Computed values

Formula; Symmetry; System; Method; Remark; Result; experiment
orthorhombic bismuth(III) phosphate; #63; 8 GPa; PBE0; -; computed energy band gap 5.95 eV; BiPO4 (phase not stated) at ambient pressure: band gap = 4.2 eV (approximate value)
Sc2N; P63mc; +1.2% biaxial strain in the (11-20) plane; PET-MAD-S 1.6 (machine-learned potential); -; lowest optical-branch frequency at the BZ center (negative for an imaginary mode) 61.07 cm^-1; -
tetragonal Sr3ZnO4; #121; -; SevenNet-0 (machine-learned potential); -; formation energy from the elements -2.30 eV/atom; -
MgPtAs; F-43m; -; SCAN; -; formation energy from the elements -0.81 eV/atom; -
hexagonal BaCuAs; #187; -; PET-OMAD-S (machine-learned potential); without LO-TO splitting; highest optical phonon frequency at Γ 185 cm^-1; -
HfCo2Ag; P4/mmm; -; rVV10; -; net magnetic moment μ 0.21 μB per atom; -
orthorhombic CsCuSe; #63; -; DFT-LDA; -; "directional harmonic mean hole mass ⟨1/m_h*⟩⁻¹ 0.458 m_0; G_H 7.13 GPa; Hill Young's modulus E_H 19.12 GPa; Poisson's ratio ν_H in the Hill approximation 0.341; v_L (polycrystal) 2.552 km s⁻¹"; -
In3GaS3Se3; R3; -2% biaxial strain in the (0001) plane; GGA-PBEsol; -; V/N 22.1 A^3/atom; -
zinc-blende gallium(III) nitride; #216; -; GGA-PBEsol; -; "Poisson's ratio ν_H in the Hill approximation 0.261; empirical Vickers hardness estimate 16.14 GPa; v_L (polycrystal) 7.355 km s⁻¹; transverse elastic wave velocity in the polycrystal 4.180 km s⁻¹; elastic Debye temperature θ_D 615.4 K"; "Knoop hardness = 1830 kgf/mm² (zincblende); GaN (P63mc): Poisson's ratio = 0.18 (single crystal, 298 K), longitudinal speed of sound = 7.799 km/s (single crystal, average of measured single-crystal elastic constants), transverse speed of sound = 4.444 km/s (single crystal, average of measured single-crystal elastic constants); GaN (wurtzite, P63mc): Debye temperature = 636 K (0 K, from elastic constants, derived from measured elastic constants)"
tetragonal W2RuAl; #139; -; HSE06 hybrid DFT; -; V/N 14.7 A^3/atom; -
rhombohedral aluminium carbide; -; -1.2% uniaxial deformation along [11-20]; PET-OMAD-S (machine-learned potential); -; "strain energy 1.292 meV atom⁻¹; applied uniaxial stress (σ > 0 for tension) -3.049 GPa"; -
orthorhombic TiAuB; #63; -; LDA (VWN); -; N(E) within ~0.2 eV of E_F 0.371 states/eV per atom; -
trigonal Ag2AsGaO4; #164; keeping the Ag2InGaO4 lattice; GGA-PBEsol; without LO-TO splitting; highest optical phonon frequency at Γ 644 cm^-1; -
trigonal ordered Mg0.5Zn0.5S0.75Se0.25; #156; -1% uniaxial deformation along [11-20]; GGA-PBEsol; -; static relative permittivity 8.2; -
trigonal NaLi2YP2; #164; keeping the NaLi2AcP2 lattice; GGA-PBEsol; doubtful; static relative permittivity 45.9; -
Ba2F5; Ibam; -; GGA-PBEsol; without LO-TO splitting; highest optical phonon frequency at Γ 278 cm^-1; -